DFT (PBEsol) gives the (11-20) face of Cs4BeP2 (R-3m) (film thickness 9.0 Å) an ionization potential of 2.40 eV.

vdW-DF2 predicts that TaTi3Ru4Ni4Pt4 (Immm) (remark: doubtful: it includes the strain energy of another functional's geometry) has a formation energy from the elements of -0.42 eV/atom.

DFT (r2SCAN) predicts that a neutral B interstitial (B_i) in Mn2Fe2Co (I4/mmm) (calculated in a cell of 25 atoms) (remark: doubtful) has a displacement d_max of the most displaced host atom of 0.354 Å.

hybrid DFT (HSE06) predicts that Y6Rh2Al5InGe4 (Amm2) has a calculated bandgap energy of 0.00 eV.

hybrid DFT (HSE06) gives the (010) surface of Au3GeSb (P-1) (18.7 Å film) (remark: doubtful: it includes the strain energy of another functional's geometry) a surface energy σ of 0.38 J/m2.

hybrid DFT (HSE06) predicts that Nb2AgAuIn2 (Amm2) has a volume per atom of 18.8 A^3/atom.

hybrid DFT (HSE06) predicts that Pt3Ni4Al7 (P4/mmm) has a K0 of 181 GPa.

r2SCAN+rVV10 gives Sn substituting for In in InGeTe (R-3m) (1 in 8) a calculated energy separation between the highest filled and lowest empty states of 0.000 eV.

DFT-LDA gives Si3Ge2Sn (I-4m2) (remark: doubtful: it includes the strain energy of another functional's geometry) a formation energy from the elements of 0.07 eV/atom.

HSE12 predicts that the (11-20) face of cesium hexafluoroaurate (R-3m) (film thickness 12.1 Å) has an ionization potential of 10.94 eV.

DFT (PBEsol) gives a Bi substitutional on S (BiS) in Ag4TeO4S (P213) (substitution level 1/4) a calculated width of the largest electronic gap close to EF of 0.356 eV and a calculated energy separation between the highest filled and lowest empty states of 0.000 eV.

SevenNet-l3i5 (machine-learned potential) gives a neutral Kr interstitial (Kr_i) in RbLiPbCl6 (P312) (27-site supercell, all Δμ = 0 relative to the elemental phases) an E_f of 1.45 eV.

GW (G₀W₀@HSE06) predicts that a Se substitutional on O (SeO) in ilmenite-type calcium stannate (substitution level 1/24) has a calculated width of the largest electronic gap close to EF of 4.802 eV and a calculated energy separation between the highest filled and lowest empty states of 4.802 eV. Measurements on undoped CaSnO3 (R-3) find a band gap of 4.4 eV (powder, optical absorption).

SG4 gives CaLa3Pt2 (Pmc21) (remark: doubtful: it includes the strain energy of another functional's geometry) a formation energy from the elements of -0.71 eV/atom.

optPBE-vdW gives the (110) face of Ga2SiSe (I-42d) (film thickness 6.0 Å) (remark: doubtful: it includes the strain energy of another functional's geometry) a surface energy σ of 0.73 J/m2.

DFT (r2SCAN) predicts that BaCoP2O7 (P-1) has a maximum local spin moment of 2.623 Bohr magnetons.

r2SCAN+rVV10 predicts that an In substitutional on Si (InSi) in Sc3SiC (Pm-3m) (substitution level 1/7) has a density of states within about 0.4 eV of the Fermi energy of 0.402 states/eV per atom.

hybrid DFT (HSE06) predicts that strontium thioaluminate (I422) has an electron effective mass of 0.54 m0.

PBE0-1/3 predicts that a neutral F vacancy defect (VF) (site 5 of 6) in BaRh2F12 (P-1) (calculated in a cell of 30 atoms) (remark: doubtful) has a calculated width of the largest electronic gap close to EF of 2.711 eV.

DFT (PBEsol) predicts that the (110) face of LaNiBi (F-43m) (film thickness 11.7 Å) has an electron affinity (EA) of 3.39 eV.

hybrid DFT (HSE06) gives the (010) face of Nb3W3Mo2 (Immm) (film thickness 9.0 Å) a calculated bandgap energy of 0.00 eV.

DFT (r2SCAN) gives the (10-11) face of Co5Te6 (R-3) (film thickness 10.8 Å) an avg. NN distance rNN of 2.468 Å, a film thickness measured between the outermost atomic centers of 9.698 Å and a minimum atomic pair distance r_min of 2.380 Å.

HSE12s gives the (110) surface of TiIrO4 (I41md) (9.3 Å film) (remark: doubtful: this k-mesh is coarse for a metal) an electron affinity (EA) of 6.88 eV.

MS-B86bl gives Zr substituting for U in UAgCu4 (F-43m) (1 in 4) (remark: not the ground state) a density of states within about 0.4 eV of the Fermi energy of 1.015 states/eV per atom, a spin polarization near EF of 61.79 %, a total spin magnetic moment of the cell of 4.718 Bohr magnetons and a maximum local spin moment of 1.667 Bohr magnetons.